Ba2IrI2 [R-3m]; vdW-DF3-opt2; volume: 42 Å3/atom
orthorhombic indium arsenate [Cmcm]; r2SCAN+rVV10; volume: 13 Å3/atom
tetragonal AlInI₄ [I-4]; r2SCAN+rVV10; volume: 41 Å3/atom
monoclinic Sn₂Ni₂Er [P2₁/m]; r²SCAN; volume: 19 Å3/atom
monoclinic NbTaO₅ [Cm]; r2SCAN+D4; volume: 14 Å3/atom
trigonal Ti₂Al₃KO₉ [P-3]; r²SCAN; volume: 11 Å3/atom
orthorhombic CaPoO₃ [Pnma]; r²SCAN; volume: 15 Å3/atom
monoclinic BiTlCl₆ [C2/m]; optB86b-vdW; volume: 29 Å3/atom
orthorhombic CdLaCsS₃ [Cmcm]; r2SCAN+rVV10; volume: 30 Å3/atom
cubic CdPt₃ [Pm-3m]; GGA-PBE; volume: 16 Å3/atom
monoclinic Cd₃HgLi₈Cl₁₆ [P2/m]; r2SCAN+rVV10; volume: 21 Å3/atom
cubic CdNi₄La [F-43m]; r²SCAN; volume: 15 Å3/atom
cubic cesium hexafluoronickelate(IV) [Fm-3m]; r2SCAN+U; volume: 20 Å3/atom
orthorhombic Sn₃GaRh₂ [Cmmm]; r²SCAN; volume: 19 Å3/atom
ThCr2Si2-type Pd₂BaAs₂; r²SCAN; volume: 21 Å3/atom
hexagonal Rh₃SmB₂ [P6/mmm]; r²SCAN; volume: 13 Å3/atom; vs experimental value: volume = 13.25 Å³/atom (diffraction)
Eu3O4Cl [I-4m2]; r²SCAN; volume: 19 Å3/atom
rhombohedral Cs₂MgC₂O₆ [R-3m]; HSE06+D3; volume: 15 Å3/atom
hexagonal PdNdSb [P6₃/mmc]; r²SCAN; volume: 24 Å3/atom
Cr2TcRu3Ge2 [Pmmm]; GGA-PBEsol; volume: 13 Å3/atom
Fe2VAl [Fm-3m]; r²SCAN; volume: 11 Å3/atom
trigonal W₂CO₂ [P3m1]; r²SCAN; volume: 11 Å3/atom
Ca4Bi2Se [Cc]; r2SCAN+rVV10; volume: 30 Å3/atom
Sr3MgSnO6 [R-3c]; GGA-PBEsol; volume: 14 Å3/atom
tetragonal potassium orthosilicate [P4₂/nmc]; r²SCAN; volume: 17 Å3/atom; vs experimental value: K4SiO4 (P21/c): volume = 17.59 Å³/atom (diffraction)
Li3Pd8Pb5 [Pm-3m]; r2SCAN+rVV10; volume: 17 Å3/atom
YIrGe2 [Immm]; r²SCAN; volume: 19 Å3/atom
monoclinic BiTlO₂ [P2/c]; r²SCAN; volume: 21 Å3/atom
tetragonal SnHgTl₂Te₄ [I-42m]; GGA-PBEsol; volume: 31 Å3/atom; vs experimental value: volume = 31.54 Å³/atom (175 K, diffraction)
β-hafnium nitride chloride; r2SCAN+D4; volume: 17 Å3/atom
monoclinic W₂CdO₂S₅ [C2]; r2SCAN+D4; volume: 25 Å3/atom
vacancy-ordered double perovskite cesium hafnium bromide; r2SCAN+rVV10; volume: 35 Å3/atom